Formula, Space group, System, observed, Theory, Remark, Result
tetragonal perovskite PbTiO3, -, "+2.4% uniaxial strain along [100], other dimensions held", "unstrained PbTiO3 (tetragonal perovskite, P4mm): highest zone-centre phonon 626.8 cm⁻¹ (ceramic, 300 K, unpolarised Raman)", DFT-PBE, without LO-TO splitting, highest zone-center phonon frequency 760 cm-1
tetragonal Ba2NbSnO6, "I4/m, No. 87", -, -, MACE-MPA-0 (machine-learned potential), doubtful, formation energy -2.60 eV/atom
orthorhombic MnFe2, "Fmmm, No. 69", -1.5% biaxial strain in the (001) plane, -, DFT-PBEsol, -, "density of states within about 0.2 eV of the Fermi level 1.164 states/eV per atom; mean Fermi velocity 3.179 10⁵ m/s; spin polarisation near the Fermi level 37.57 %; largest spin moment on one atom 2.001 μB; energy relative to the unstrained cell 7.461 meV/atom; mean in-plane stress, positive in tension -7.860 GPa"
monoclinic Al3Sn, "C2/m, No. 12", -, -, WC, without LO-TO splitting, highest zone-center phonon frequency 309 cm-1
monoclinic Ga2S3, "Cc, No. 9", +4.5% shear strain between [100] and [010], -, MACE-MPA-0 (machine-learned potential), -, energy relative to the unstrained cell 3.072 meV/atom; shear stress 0.947 GPa
trigonal Zr3Mn8Si, "P3m1, No. 156", no spin, -, rSCAN, doubtful: it includes the strain energy of another functional's geometry, energy relative to the ferromagnetic start 62.50 meV per Mn atom
SrV4O7, C2/c, -, -, PBE+U, -, largest spin moment on one atom 1.950 μB
Fe4Ni8As5, C2/m, -, -, DFT-PBE, -, formation energy -0.14 eV/atom